{"compound": "LiTlCrF6", "space_group": "P-3, trigonal", "method": "r²SCAN", "magnetic moment [μ_B/atom]": 0.00}
{"compound": "Ga2Al4As3Sb3", "space_group": "Cm, monoclinic", "method": "PBEsol", "theoretical VBM–CBM gap [eV]": 0.38}
{"compound": "K2TaNbS6", "space_group": "P4/m, tetragonal", "system": "at 6 GPa", "method": "PBEsol", "average DOS within approximately ±0.2 eV of the Fermi level [states/eV per atom]": 0.254}
{"compound": "PbF2", "space_group": "Fm-3m", "system": "+3% biaxial strain in the (111) plane, other dimensions held", "method": "PBEsol", "remark": "without LO-TO splitting", "highest-frequency Γ mode without LO–TO splitting [cm^-1]": 230, "experiment": "unstrained PbF2 (Fm-3m): highest zone-centre phonon = 257 cm⁻¹ (300 K, Raman scattering)"}